When a slab model of the (111) surface of TiPt3 (film thickness ~9 Å) is calculated with rVV10, the vacuum work function is 5.4 eV.

We ran DFT-PBE on Ga4P2AsSb (11-20) (R3m) (film thickness 8.1 Å) and found that its surface energy per unit area is 0.5 J/m².

When B20 PtAl (001) (P213) (film thickness 7.4 Å) is calculated with MEAM (force field), the surface energy per unit area is 1.3 J/m².

We ran DFT-PBEsol on the (0001) surface of HfTi3 (P63/mmc) (7.0 Å film) and found that its mean density of states in a window of roughly ±0.2 eV centred on EF is 1.903 states/eV per atom.

We ran DFT-PBEsol on In5N2As3 (11-20) (R3m) (film thickness 7.9 Å) and found that its calculated minimum direct band gap is 0.460 eV.

Measurements on undoped ZnS (2H, P63mc) find a band gap of 3.91 eV (2 K, gap at Gamma). When Au_Zn in wurtzite zinc(II) sulfide (Au doping level: 25%) is calculated with revPBE, the calculated largest spacing between adjacent energy levels near the Fermi level is 1.101 eV and the calculated E_LUMO − E_HOMO is 0.000 eV.

When ZrSiC2 (11-20) (P63mc) (film thickness 8.2 Å) is calculated with DFT-PBEsol, the average nearest-neighbor distance is 1.925 Å, the film thickness (nucleus to nucleus) is 6.900 Å and the minimum nearest-neighbour distance is 1.781 Å.

Experimentally, undoped GaP (sphalerite, F-43m) has a band gap of 2.24 eV (298 K). We ran DFT-PBEsol on a neutral Ga-on-P antisite in zinc-blende GaP (F-43m) (32-atom cell) (remark: doubtful: the moment doesn't fit the electron count, so bands are partly filled on this k-mesh) and found that its calculated largest spacing between adjacent energy levels near the Fermi level is 0.852 eV and its calculated E_LUMO − E_HOMO is 0.000 eV.

Experiment gives InAs (zincblende, F-43m) an electron affinity of 4.9 eV (298 K). We ran PBE+D3(BJ) on WZ indium(III) arsenide (11-20) (film thickness 4.4 Å) and found that its E_vac − E_CBM is 3.4 eV.

We ran DFT-r2SCAN on the (111) surface of cesium hexaiodostannate(IV) (Fm-3m) (film thickness 7.0 Å) and found that its calculated Eg is 1.0 eV.

Experiment gives unstrained Sr2NCl (R-3m) a = 3.889, c = 20.898 Å (diffraction). When strontium nitride chloride (R-3m) (ε_biaxial = +1%, strain plane (0001)) is calculated with DFT-PBEsol, the lattice parameter along the a axis is 3.892 Å and the c is 20.76 Å.

We ran DFT-PBEsol on a slab model of the (001) surface of MgCuAl2 (~7 Å thick, outermost Al replaced by Tl) (remark: doubtful) and found that its mean density of states in a window of roughly ±0.2 eV centred on EF is 0.428 states/eV per atom.

When Ta3Al5 (Pmmm) (ε_biaxial = +1.2%, strain plane (010)) is calculated with DFT-r2SCAN, the mean density of states in a window of roughly ±0.4 eV centred on EF is 0.436 states/eV per atom.

When NbVO5 (010) (Cm) (film thickness 5.6 Å) is calculated with DFT-r2SCAN, the E_vac − E_CBM is 4.8 eV.

When La4ScAlLu2O12 (Cm) is calculated with DFT-PBE, the V/N is 14 A^3/atom.

We ran DFT-PBE on Be2Zn2Se3Te (Pmm2) and found that its average electronic part of the relative permittivity is 7.088 and its isotropically averaged refractive index n(λ → ∞) is 2.662.

We ran EAM (force field) on the (110) surface of Fe2PtPd (Pmmm) (8.8 Å film) and found that its surface energy per unit area is 2.0 J/m².

We ran DFT-r2SCAN on W substituting for Ta in HfTaC2 (R-3m) (14.3% W) and found that its lattice parameter along the a axis is 3.201 Å, its c is 15.75 Å, its mean dopant–neighbour distance over the 6 closest atoms is 2.234 Å and its ΔV_atom/V_atom is -0.592 %.

We ran DFT-PBE on Cs5Sr2BiSb2 (100) (I4mm) (film thickness 12.0 Å) and found that its E_vac − E_VBM is 2.1 eV.

When gamma-lithium metaaluminate (001) (film thickness 7.9 Å) is calculated with DFT-PBE, the E_vac − E_VBM is 6.3 eV.

We ran PBE0 on a 2D sheet of NbMoReS6 (Cm) (2L) and found that its calculated minimum direct band gap is 2.364 eV.

In the lab, CsCuO (Cmcm) shows a volume of 25.60 Å³/atom (diffraction). When CsCuO (Cmcm) is calculated with DFT-PBEsol, the V/N is 25 A^3/atom.

Measurements on WTe2 (1T' monolayer, Pmn21) find a band gap of 0.06 eV (monolayer, film, ARPES). When neutral Li_i in 2H-tungsten telluride ((0001)-oriented, in-plane biaxial strain of -1.5%, supercell size 24 atoms) is calculated with DFT (LDA), the calculated largest spacing between adjacent energy levels near the Fermi level is 0.522 eV and the calculated E_LUMO − E_HOMO is 0.000 eV.

When neutral V_Ga (site 6 of 7) in ordered In0.125Ga0.875As (P1) (relative to the pure elements, supercell of 32 atoms) is calculated with DFT-PBEsol, the formation energy E_f is 3.0 eV.